First-principles data

According to WC, carborundum [P6_3/mmc] has a volume of 9 Å³/atom. In the lab, SiC (27-layer polytype, R3m) shows a volume of 10.34 Å³/atom (diffraction).
According to PET-OMat-S+D3(BJ) (machine-learned potential), Sn5S3Se7 [Cm] has a lowest optical phonon at the zone centre (negative if imaginary) of 35.70 cm⁻¹.
According to rVV10, ReMoS4 [P-6m2] has an energy of formation of -0.7 eV/atom.
At the DFT (PBE) level, Co3Ni2Si10 [Immm] (+1.2% uniaxial strain along [100]) shows a calculated band gap of 0.0 eV.
At the DFT (PBEsol) level, c-zirconium(IV) oxide shows an energy of formation of -3.7 eV/atom. When ZrO2 (α, monoclinic, P21/c) is measured, the formation enthalpy is -263.04 kcal/mol (single crystal, 298.15 K).
According to SevenNet-0 (machine-learned potential), HfCaO2F2 [R3m] (remark: without LO-TO splitting) has a top optical phonon of 652 cm-1.
According to HSEsol, cubic lead(II) titanate [Pm-3m] (starting from the Pm-3m structure) has a calculated band gap of 2.7 eV.
At the r2SCAN meta-GGA level, erniggliite (Tl2As2SnS6) shows a lattice constant a of 6.715 Å, a lattice constant c of 7.305 Å, a density of 5.063 g/cm³, a mean distance to the nearest neighbour of 2.460 Å, a shortest distance from S to its first shell of neighbours of 2.252 Å and a longest distance from S to its first shell of neighbours of 2.252 Å. As measured, it has a = 6.68, c = 7.164 Å and a density of 5.24 g/cm³ (erniggliite, X-ray density).
At the r2SCAN meta-GGA level, VTi2ZrSi8 [Pmm2] shows a calculated band gap of 0.0 eV.
At the DFT-LDA level, Au3RbNI [P3m1] (remark: doubtful) shows a density of states within about 0.2 eV of the Fermi level of 0.044 states/eV per atom.
At the PET-OMat-S (machine-learned potential) level, GaZr3Hf2 [P-6m2] (remark: without LO-TO splitting) shows a top optical phonon of 206 cm-1.
According to PET-MAD-S 1.6 (machine-learned potential), InSc2N3 [I4/mmm] (remark: without LO-TO splitting) has a top optical phonon of 581 cm-1.
According to DFT (PBE), NbTaO5 [Pmn2_1] has a calculated band gap of 2.2 eV.
At the PET-OMat-S (machine-learned potential) level, TiVHf2O8 [P-4m2] shows a volume of 11 Å³/atom.
At the DFT (PBEsol) level, LiAuO2 [C2/c] shows a lattice constant a of 10.77 Å, a lattice constant b of 3.938 Å, a lattice constant c of 5.310 Å, a density of 7.619 g/cm³, a mean distance to the nearest neighbour of 1.985 Å and a β of the conventional cell of 114.0 °.
According to PBE+rVV10L, MnHgSSe [R3m] has a density of states within about 0.4 eV of the Fermi level of 0.423 states/eV per atom and a largest spin moment on one atom of 2.618 μB.